Task: estimate the DFT-r2SCAN result for BeHg2Zn2Te5 [R3m].
Answer: volume per atom 30.0 Å³ per atom

Q: What does r2SCAN+D3(BJ)+SOC give for Hg3As2I2 [C2/m, No. 12] (external pressure of 1 GPa)?
A: The volume per atom is 29.8 Å³ per atom.

Q: What does DFT (LDA) give for Cu3Au-type HfPt3?
A: The volume per atom is 15.4 Å³ per atom.
Experimentally, HfPt3 (P63/mmc) has a volume of 15.83 Å³/atom (diffraction).

Q: What does DFT-PBEsol give for MnGa2S2Se2 [P1, No. 1]?
A: The volume per atom is 22.6 Å³ per atom.

Q: What does DFT-HSE06 give for CsNaAg2Se2 [P-3m1, No. 164]?
A: The volume per atom is 27.2 Å³ per atom.

Task: estimate the DFT-r2SCAN result for HfNi2B2 [Fmmm].
Answer: volume per atom 10.1 Å³ per atom

Q: What does DFT-PBEsol give for Ba3OS2 [P-3m1, No. 164] (uniaxial strain ε = +1.6% along [1-100])?
A: The volume per atom is 27.7 Å³ per atom.

Task: estimate the SevenNet-l3i5 (machine-learned potential) result for Ti6Zn2Al3In [I4mm, No. 107].
Answer: volume per atom 16.3 Å³ per atom

Q: What does PET-OMat-S (machine-learned potential) give for Ga2AlBSb4 [P3m1]?
A: The volume per atom is 27.1 Å³ per atom.

Q: What does PET-MAD-S 1.6 (machine-learned potential) give for B3N2As [I-4m2, No. 119] (uniaxial strain ε = +1.5% along [110])?
A: The volume per atom is 8.1 Å³ per atom.

Task: estimate the DFT-HSE06 result for Zr2RuZn [P4/mmm].
Answer: volume per atom 17.8 Å³ per atom

Task: estimate the r2SCAN+SOC result for WMoIrAl [Pmmm, No. 47].
Answer: volume per atom 14.8 Å³ per atom

Q: What does DFT-PBEsol give for Fe3Se4 (triiron tetraselenide) [Fd-3m, No. 227] (external pressure of 5 GPa) (remark: doubtful)?
A: The volume per atom is 16.2 Å³ per atom.
Measurements on Fe3Se4 (C2/m) at ambient pressure find a volume of 17.70 Å³/atom (diffraction).

Task: estimate the PBEsol+D3(BJ) result for Ga2AlNP2 [I-4m2, No. 119] (uniaxial strain ε = -3% along [001]).
Answer: volume per atom 16.4 Å³ per atom

Q: What does DFT-PBEsol give for MgZnCd2Te4 [Pm, No. 6]?
A: The volume per atom is 32.4 Å³ per atom.

Q: What does DFT-r2SCAN give for Mg2InHf3Ir6 [Immm]?
A: The volume per atom is 16.3 Å³ per atom.

Q: What does DFT-PBEsol give for Pb3HgSnTe5 [R3m, No. 160]?
A: The volume per atom is 31.6 Å³ per atom.

Task: estimate the DFT-HSE06 result for InGa3AsBi3 [Amm2, No. 38].
Answer: volume per atom 31.0 Å³ per atom

Task: estimate the rVV10 result for Sn4SeS5 [Pm, No. 6].
Answer: volume per atom 24.6 Å³ per atom

Task: estimate the DFT-PBEsol result for Hf3Ge3N8 [R-3m, No. 166].
Answer: volume per atom 11.6 Å³ per atom

Task: estimate the rigid-ion Morse (force field) result for MgNiO2 [I41/amd, No. 141] (remark: not the ground state).
Answer: volume per atom 9.4 Å³ per atom

Q: What does DFT-PBEsol give for Sc3InO6 [P-3m1, No. 164]?
A: The volume per atom is 12.4 Å³ per atom.

Task: estimate the PET-MAD-S 1.6 (machine-learned potential) result for α-magnesium antimonide.
Answer: volume per atom 26.1 Å³ per atom
In the lab, it shows a volume of 26.18 Å³/atom (diffraction).

Q: What does DFT (LDA) give for Sr2CuO2I [R-3m, No. 166]?
A: The volume per atom is 22.3 Å³ per atom.